| compound | symmetry | measured | method | remark | theoretical band gap [eV] |
|---|---|---|---|---|---|
| monoclinic ZnMn₃(P₂O₇)₂ | P2₁/c | - | HSE06 | - | 4.5 |
| triclinic C₁₃H₁₄N₂O₆ | P1 | - | HSE06 | - | 2.4 |
| FeNi5Ir2 | Pbam | - | HSE06 | - | 0.0 |
| hexagonal Rb₃OI | P6₃/mmc | - | HSE06 | - | 1.9 |
| Cs2NaZrI6 | C2/m | - | HSE06 | - | 1.2 |
| RbK2TlBr6 | R3 | - | r2SCAN+rVV10 | - | 2.2 |
| monoclinic Ba₃LaAl₂O₈ | P2/c | - | HSE06 | - | 2.5 |
| orthorhombic Y₆IrZn₅ | Cmmm | - | r2SCAN | - | 0.0 |
| monoclinic Mn₂TiSe₄ | Cm | - | HSE06 | - | 0.3 |
| tetragonal Li₂SrPaF₈ | I-4 | - | HSE06 | - | 3.4 |
| Ba5Ho8Mn4O21 | I4/m | - | HSE06 | 4f levels left out | 3.3 |
| trigonal RbFePdF₆ | P312 | - | HSE06 | - | 4.2 |
| orthorhombic CaMnOSe | Pca2₁ | - | HSE06 | - | 3.2 |
| orthorhombic cobalt monogermanide | Pnma | CoGe (P213): band gap = 0 eV (metallic, no gap) | HSE06 | - | 1.1 |
| KFeTaS3 | P21/m | - | HSE06 | - | 0.4 |
| NaInWF6 | P-31c | - | HSE06 | - | 1.9 |
| monoclinic C₁₉H₁₈O₃ | Cc | - | r2SCAN+rVV10 | - | 2.8 |
| orthorhombic CaZnO₂ | Pnma | - | GW (G0W0 from r2SCAN) | - | 4.3 |
| tetragonal BaNiGa₃ | I4mm | - | r2SCAN | - | 0.0 |
| Nb6Mo3Mn | P21/m | - | r2SCAN | - | 0.0 |
| tetragonal ordered RbCaAs₀.₅P₀.₅ | P4mm | - | HSE06 | - | 2.2 |
| tetragonal BaAl₂Te₄ | P4/nbm | - | GW (G0W0 from r2SCAN) | - | 2.9 |
| tetragonal thallium(I) uranate | I4/mmm | - | HSE06 | - | 3.1 |
| Li4IrCuGe2 | P-4m2 | - | HSE06 | - | 0.0 |